First-principles data

PET-OMAD-S (machine-learned potential) gives half-Heusler CdNaAs a volume of 23.1 Å^3/atom. Experimentally, CdNaAs (Pnma) has a volume of 22.71 Å³/atom (diffraction).
GGA-PBEsol gives Sn2SbSe4 in Fdd2 a volume of 27.8 Å^3/atom.
GGA-PBEsol predicts that Al4Ag5Ni3Ti4 in P-43m has a volume of 14.7 Å^3/atom.
MACE-MPA-0 (machine-learned potential) predicts that Al4Ag5CuCo4 in P-1 has a volume of 14.3 Å^3/atom.
MACE-MPA-0 (machine-learned potential) gives NiCu2O3 in Pmmn (remark: not the ground state) a volume of 10.2 Å^3/atom.
MACE-MPA-0 (machine-learned potential) gives W2VGeSi5 in Fmm2 a volume of 13.6 Å^3/atom.
GGA-PBEsol gives NiMgO3 in Pnma a volume of 8.8 Å^3/atom.
LDA predicts that CdSiN2 in Pna21 has a volume of 11.6 Å^3/atom.
r²SCAN predicts that post-perovskite SnCaO3 has a volume of 12.2 Å^3/atom. Experimentally, SnCaO3 (Pm-3m) has a volume of 10.97 Å³/atom (diffraction).
SevenNet-0 (machine-learned potential) gives Ta3HfGe2 in Fmm2 a volume of 17.7 Å^3/atom.
r²SCAN predicts that HfCsTe2 in R3m has a volume of 34.3 Å^3/atom.
r²SCAN predicts that PtPd3Fe12 in Im-3m has a volume of 13.1 Å^3/atom.
r²SCAN gives Ru3HfC in R-3m a volume of 13.4 Å^3/atom.
PET-OMat-S (machine-learned potential) predicts that Hf8TeSeS2 in Imm2 has a volume of 20.9 Å^3/atom.
r2SCAN+SOC gives Nb3Ta4 in R-3m a volume of 18.0 Å^3/atom.
r2SCAN+D3(BJ) gives SnTi3 in I4/mmm a volume of 17.6 Å^3/atom.
MACE-MPA-0 (machine-learned potential) gives AlNi4Fe in C2/m a volume of 11.5 Å^3/atom.
PET-OMat-S (machine-learned potential) predicts that Al2Co in Fm-3m has a volume of 15.1 Å^3/atom.
HSE predicts that ZnCd4Se5 in R3m has a volume of 27.8 Å^3/atom.
GAM gives Sn2InAg7 in C2/m a volume of 20.7 Å^3/atom.
SevenNet-l3i5 (machine-learned potential) predicts that Al2Ge2O7 in C2/c has a volume of 11.9 Å^3/atom. In experiments on it, the volume is 11.39 Å³/atom (diffraction).
GGA-PBEsol predicts that NbTi5C2 in Pm has a volume of 14.3 Å^3/atom.
MS0 predicts that PbCaS2 in P4/mmm has a volume of 25.2 Å^3/atom.
HSE gives SnSrS2 in P2_1/m a volume of 26.6 Å^3/atom.
GGA-PBEsol predicts that BiLa2SbO8 in I-4 has a volume of 14.4 Å^3/atom.
HSE predicts that MgCs4AsP in R3m has a volume of 47.7 Å^3/atom.
r²SCAN predicts that AlMn in Pm-3m has a volume of 13.9 Å^3/atom.
SevenNet-0 (machine-learned potential) gives NiO2F in C2221 a volume of 11.2 Å^3/atom.
r2SCAN+rVV10 predicts that NiK2F6 in Fm-3m has a volume of 13.9 Å^3/atom.
MACE-MPA-0 (machine-learned potential) gives Pd5NiCo2 in P2/m a volume of 14.0 Å^3/atom.
r2SCAN+D4 gives BiSrO2Cl in P2_1/m a volume of 21.7 Å^3/atom.
MACE-MPA-0 (machine-learned potential) predicts that LaLuAl2O6 in P4/mmm has a volume of 10.5 Å^3/atom.